DFT results

PBEsol predicts that CoPb2 (I4/mcm) (on the lattice of CoSn2) has a calculated band gap of 0.00 eV.
Measurements on Cu2CdGeS4 (orthorhombic wurtzite-like, Pmn21) find a band gap of 2.05 eV (quoted from earlier experiment). revTPSS gives Cu2CdGeS4 (I-42m) a calculated band gap of 0.52 eV.
rVV10 predicts that Sb4Se4Br3Cl (Cm) has a calculated band gap of 0.76 eV.
OFR2 gives intermetallic LaW2Al4 (I4/mmm) a calculated band gap of 0.00 eV.